First-principles data

| formula | space group | case | method | remark | V/N [Å^3/atom] | experimental value |
|---|---|---|---|---|---|---|
| monoclinic BiCd2ClI2Mg | Pm, monoclinic | - | AM05 | - | 40 | - |
| trigonal PdInNiSn2 intermetallic | P3m1, trigonal | - | DFT (PBEsol) | - | 19 | - |
| WMoTe3Se | Cm | - | rVV10 | doubtful: it relaxed to a cell whose proportions differ from the given one's by over 8% | 25 | - |
| tetragonal platinum silicide (PtSi) | P4/nmm, tetragonal | - | MS1 | - | 14 | PtSi (Pnma): volume 14.95 Å³/atom (diffraction) |
| tetragonal AgCuIn4 intermetallic | P4/mmm, tetragonal | - | r2SCAN meta-GGA | - | 22 | - |
| Si2CSn | Fmm2 | +2.4% biaxial strain in the (001) plane | r2SCAN meta-GGA | - | 19 | - |
| tetragonal ZrAgAl2 intermetallic | P4/mmm, tetragonal | - | PET-MAD-S 1.6 (machine-learned potential) | - | 18 | - |
| cubic barium rhodium niobium oxide (Ba2RhNbO6) | Fm-3m, cubic | - | HSE06 hybrid DFT | - | 13 | - |
| HfCu4Zn | F-43m | - | vdW-DF2 | - | 15 | - |
| orthorhombic magnesium cadmium zinc selenide (Mg2CdZnSe4) | Amm2, orthorhombic | - | DFT (PBEsol) | - | 26 | - |
| CaLa2InN | P4/mmm | - | r2SCAN meta-GGA | - | 26 | - |
| MgScCuZn | F-43m | - | WC | - | 16 | - |
| MgCdZn3O5 | Imm2 | - | SevenNet-l3i5 (machine-learned potential) | - | 13 | - |
| kesterite Cu2SiTe4Zn | - | - | PET-OMat-S (machine-learned potential) | - | 27 | - |
| L12 Pd3Sn | - | - | HISS | - | 16 | volume 15.61 Å³/atom (diffraction) |
| hcp Cd | P63/mmc | -2.25% uniaxial strain along [11-20] | HSE06 hybrid DFT | - | 22 | unstrained Cd (P63/mmc): volume 21.59 Å³/atom (diffraction) |
| Sc2Mn3Sn | C2/m | - | DFT (PBEsol) | - | 15 | - |
| hexagonal MoP | - | - | OFR2 | - | 14 | volume 14.35 Å³/atom (diffraction) |
| Ru2GaP | P4/mmm | - | DFT (PBEsol) | - | 13 | - |
| monoclinic Au2BaSe2SnTe2 | C2, monoclinic | - | MACE-MPA-0 (machine-learned potential) | - | 34 | - |
| CsCl-type RuTi | - | - | DFT (PBEsol) | - | 14 | volume 14.42 Å³/atom (diffraction) |
| Cu2HgSnTe4 | I-42m | - | HSE06 hybrid DFT | - | 30 | - |
| orthorhombic titanium nickel germanide (TiNiGe) | Pnma, orthorhombic | +0.75% (001) biaxial strain | DFT (PBEsol) | - | 14 | - |
| rhombohedral CaIrGaZn intermetallic | R3m, rhombohedral | - | r2SCAN meta-GGA | - | 21 | - |